First-principles data

Within BLYP, the (001) face of LaRh4Sn6 (I-42m) (film 9.6 angstroms in thickness) is found to have a density of states within about 0.2 eV of the Fermi level of 0.534 states/eV per atom. Within r2SCAN+rVV10, ordered ScZrFeSi0.5Ge1.5 (Cm) is found to have a volume of 16.4 Å³/atom. Within HSE06, a S-for-C substitution (site 1 of 3) in Hf3Zr2C3N2 (Cm) (substituted fraction x = 1/9) is found to have a substitution energy of 0.27 eV. Within HSEsol, a neutral Zn-on-Mg antisite (site 1 of 2) in Mg2Zn4SeTe5 (P3m1) (36-atom cell) is found to have a calculated widest gap near the Fermi level of 1.657 eV and a calculated gap between filled and empty levels of 1.657 eV. The (110) surface of Sc5Ru4Rh (P4/mmm) (4.5 Å film) was studied in r2SCAN+SOC, where its density of states within about 0.2 eV of the Fermi level equals 0.738 states/eV per atom. Within r²SCAN, a Hf-for-Ca substitution in ordered Ba0.875Ca0.125 (Fm-3m) (substituted fraction x = 1/4) (remark: doubtful: a missing or small moment may come from starting with too little spin, or none) is found to have a substitution energy of 3.22 eV. The (11-20) face of Sc2InS (R3m) (film 8.8 angstroms in thickness) was studied in r²SCAN, where its density of states within about 0.2 eV of the Fermi level equals 0.695 states/eV per atom. Within r²SCAN, the (101) face of Ti4Co5Cu (P4/mmm) (film 8.7 angstroms in thickness) (remark: doubtful) is found to have a net moment of 0.35 μB/atom. A (100) film of BaCaZn (about 14 Å thick (on the ordered crystal's own axes)) was studied in PBEsol, where its density of states within about 0.2 eV of the Fermi level equals 1.004 states/eV per atom. The (010) surface of LiCdInSe3 (Cm) (8.4 Å film) was studied in HSE06, where its calculated band gap equals 2.70 eV. Within PBEsol, L12 MnPd3 (Pm-3m) is found to have a volume of 14.3 Å³/atom. Measurements on MnPd3 (I4/mmm) find a volume of 14.83 Å³/atom (diffraction). WAlO4 (C2/m) was studied in r2SCANh, where its calculated widest gap near the Fermi level equals 2.175 eV and its calculated gap between filled and empty levels equals 2.175 eV. The (110) face of MgCN2 (I-42d) (film 12.6 angstroms in thickness) was studied in vdW-DF2 (remark: doubtful: the cells may differ in a second way, such as a distortion that only some of them made, so their differences needn't come from the stated change), where its calculated smallest direct gap equals 4.095 eV. Within MACE-MPA-0 (machine-learned potential), the (10-11) face of Ni2Sn3 (R-3c) (film 10.5 angstroms in thickness) is found to have a surface energy of 0.89 J/m2. Within MACE-MPA-0 (machine-learned potential), the (110) surface of TiNb (Pm-3m) (13.7 Å film) is found to have a surface energy of 1.64 J/m2. Within PBEsol, RbLi2BiCl6 (R-3) is found to have an elastic constant C13 of 7.58 GPa, an elastic constant C33 of 22.95 GPa, an elastic constant C44 of 5.19 GPa, a Poisson's ratio (Hill average) of 0.284, a longitudinal speed of sound in a polycrystal of 2.914 km/s and a transverse speed of sound in a polycrystal of 1.600 km/s. The (110) face of MgVRu2 (P4/mmm) (film 8.4 angstroms in thickness) was studied in r²SCAN, where its surface energy equals 2.39 J/m2. Within optB86b-vdW, Pd6CdGa (P-6m2) (remark: doubtful: the cell and its end members may not have kept one structure) is found to have an energy of mixing from Pd3Cd and Pd3Ga in the P63/mmc structure of 17.32 meV/atom. Within PBEsol, the (101) face of BaCaPb (P4/nmm) (film 8.9 angstroms in thickness) is found to have an ionization energy of 3.64 eV. Within PBEsol, the (001) face of Ca2RhF8 (C2/m) (film 4.2 angstroms in thickness) is found to have a work function of 7.78 eV. A neutral Zr vacancy (8-fold site) in Zr3AgZn2 (P4/mmm) (24-atom cell, from the pure elements) was studied in HSE06 (remark: doubtful: it includes the strain energy of another functional's geometry), where its defect formation energy equals 1.87 eV. A Li-for-Zn substitution (site 3 of 3) in CdZn5Te6 (P-4m2) (substituted fraction x = 1/10) was studied in PET-OMAD-S (machine-learned potential), where its substitution energy equals -0.17 eV. Within PET-MAD-S 1.6+D3(BJ) (machine-learned potential), a neutral missing Ti atom in TiSnS4 (P2221) (24-atom cell, chemical potentials of the pure elements) is found to have a defect formation energy of 6.14 eV. The (010) face of Nb2W2Mo (Fmm2) (film 6.8 angstroms in thickness) was studied in HISS, where its density of states within about 0.2 eV of the Fermi level equals 0.727 states/eV per atom. Within r2SCAN+rVV10, a Sb-for-Sn substitution in ScFe2SnO6 (R3) (substituted fraction x = 1/4) (remark: doubtful: it includes the strain energy of another functional's geometry) is found to have a substitution energy of 1.39 eV. Within r²SCAN, LaPdSi2 (Cmcm) is found to have an energy of formation of -0.90 eV/atom. The (100) face of TiV5 (Cmmm) (film 8.6 angstroms in thickness) was studied in LDA, where its density of states within about 0.2 eV of the Fermi level equals 1.664 states/eV per atom. The (11-20) face of Rh3Zn2Sb (P-3m1) (film 4.3 angstroms in thickness) was studied in r2SCAN+SOC, where its density of states within about 0.2 eV of the Fermi level equals 0.689 states/eV per atom. Within PBEsol, the (11-20) face of CoPt2Ni3 (P3m1) (film 3.9 angstroms in thickness) is found to have a surface energy of 2.42 J/m2. Ta5Nb2MoC8 (Pm) was studied in r²SCAN, where its density of states within about 0.4 eV of the Fermi level equals 0.656 states/eV per atom and its energy of mixing from Ta3NbC4 and NbMo3C4 in the Fmm2 structure equals 2.085 meV/atom. A 2D sheet of SbTeCl (P3m1) (N = 2 layers) was studied in LDA+SOC (remark: doubtful), where its ionization energy equals 6.80 eV. Within LDA, a sheet of AsSe2 (C2/m) (2 layers) is found to have an electron affinity of 4.32 eV.